Simulation summary

monoclinic Y5ScSb6 (C2/m), Te_Sb center (site 2 of 2), 1 in 18
functional: HSE06
density of states within about 0.4 eV of the Fermi level: 0.134 states/eV per atom

Sr2Mg4Sn3Bi (P-4m2), neutral Mg vacancy (site 2 of 3), 30-atom cell, from the pure elements
functional: HSE06
remark: doubtful: it includes the strain energy of another functional's geometry
defect formation energy: 1.80 eV

cubic Nb15Rh (Pm-3m), Zr_Nb center (site 4 of 4), 1 in 30
functional: r2SCAN+SOC
remark: doubtful: it includes the strain energy of another functional's geometry
substitution energy: 0.33 eV

hexagonal LaIr3Pt2 (P6/mmm)
functional: HSE06
density of states within about 0.4 eV of the Fermi level: 0.556 states/eV per atom

tetragonal Sr3AlO4F (I4/mcm), K_Sr center (10-fold site), 1 in 12
functional: DD-PBE0
calculated gap between filled and empty levels: 0.000 eV
net spin moment of the cell: 1 μB
largest spin moment on one atom: 0.097 μB

monoclinic AgNCO (P21/m), Sn_N center, 1 in 8
functional: r2SCAN+D3(BJ)
substitution energy: 2.69 eV

rhombohedral KBiSSe (R3m), (11-20) slab, 6.2 Å film
functional: WC
electron affinity: 3.34 eV

orthorhombic MgRuSi4 (Fmmm), V_Mg^{0} center, 24-atom cell, from the pure elements
functional: r2SCAN+rVV10
defect formation energy: 1.01 eV

rhombohedral Ti2Mo5 (R-3m)
functional: EAM (force field)
shear modulus (Hill average): 95.44 GPa
Young's modulus (Hill average): 246.5 GPa
elastic constant C11: 331.4 GPa
elastic constant C12: 134.2 GPa
elastic constant C13: 126.5 GPa
elastic constant C33: 334.1 GPa

wurtzite BN, In_B center, 1 in 36
functional: PBEsol
remark: doubtful: the cell isn't fully relaxed
substitution energy: 9.63 eV

ZrNbFe2As2 (Pmn21)
functional: PET-OMat-S (machine-learned potential)
bulk modulus: 186 GPa

orthorhombic In3GaP4 (Pmm2), V_Ga^{0} center, 32-atom cell
functional: HSE06
calculated widest gap near the Fermi level: 1.028 eV
calculated gap between filled and empty levels: 0.000 eV
net spin moment of the cell: 1 μB
largest spin moment on one atom: 0.204 μB
expt.: In0.75Ga0.25P (P63mc): band gap 1.6 eV (nanostructure, 10 K, photoluminescence assigned to band-to-band emission)

rhombohedral LiScPb2O6 (R3)
functional: PBEsol
bulk modulus: 104 GPa

rhombohedral HgZn6S5Se2 (R3m), V_S^{0} center (site 1 of 5), 42-atom cell
functional: HSE06
calculated widest gap near the Fermi level: 1.183 eV
calculated gap between filled and empty levels: 1.183 eV

tetragonal TaCo2Cu (P4/mmm), Ta_Co^{0} center, 32-atom cell
functional: r2SCAN
mean outward shift of the defect site's first shell of neighbours: 0.066 Å
largest shift of a host atom: 0.114 Å

Mg2Pd2Ga3, thin (001)-oriented layer, about 12 Å thick (on the ordered crystal's own axes), with In for the outermost Ga
functional: r2SCAN
density of states within about 0.2 eV of the Fermi level: 0.451 states/eV per atom

tetragonal ReOCl4 (I4)
functional: rVV10
largest spin moment on one atom: 0.376 μB

WIrCo2, thin (010)-oriented layer, about 9 Å thick ({10-10} on the underlying hexagonal axes), with Ru for the outermost Ir
functional: HSE06
density of states within about 0.2 eV of the Fermi level: 0.382 states/eV per atom
spin polarisation near the Fermi level: -11.17 %
largest spin moment on one atom: 1.829 μB

CuAu-ordered CuInS2 (P-4m2), Pb substituting for In, 1 in 8
functional: r2SCAN
substitution energy: 1.47 eV

monoclinic Ti6VRh5 (C2/m)
functional: r2SCAN+rVV10
density of states within about 0.4 eV of the Fermi level: 0.836 states/eV per atom

rhombohedral BaPdNiZn (R3m)
functional: r2SCAN+SOC
density of states within about 0.4 eV of the Fermi level: 0.532 states/eV per atom

Pd5Ag7 (C2/m), (100) surface, 19.3 Å film
functional: r2SCAN
density of states within about 0.2 eV of the Fermi level: 0.351 states/eV per atom

1T-TaS2 (P-3m1), Ge_Ta center, 1 in 9
functional: HSE06+D3(BJ)
density of states within about 0.4 eV of the Fermi level: 0.293 states/eV per atom

monoclinic Ta2Re2W3 (Cm)
functional: BEEF-vdW
remark: doubtful: it includes the strain energy of another functional's geometry
energy of mixing from Ta2W5 and Ta2Re5 in the C2/m structure: -47.09 meV/atom

monoclinic SnGe4C (Cm)
functional: HSE06
calculated band gap: 0.00 eV

orthorhombic In4AlP2Sb3 (Imm2), (010) slab, 4.4 Å film
functional: HSE06
calculated smallest direct gap: 1.019 eV

Cd5S3Te2 (R3m)
functional: HSE06
volume: 29.2 Å³/atom

FePd2Au (P4/mmm)
functional: PBEsol
net moment: 0.91 μB/atom

tetragonal SrAg2GaSn (I4mm), In_Ag center, 1 in 10
functional: BEEF-vdW
remark: doubtful: it includes the strain energy of another functional's geometry
substitution energy: -0.13 eV

cubic quadruple perovskite Mn7CdO12
functional: SOGGA
density of states within about 0.4 eV of the Fermi level: 0.294 states/eV per atom
spin polarisation near the Fermi level: 16.26 %
largest spin moment on one atom: 3.739 μB

monoclinic ZrSi2O6 (C2/c), (001) slab, 5.1 Å film
functional: PBEsol
ionization energy: 7.12 eV

BiGaTeO6 (P312), (11-20) surface, 7.8 Å film
functional: HSE06
calculated band gap: 3.49 eV
expt.: bulk BiGaTeO6 (P312): band gap 3.49 eV (298 K, UV-vis diffuse reflectance)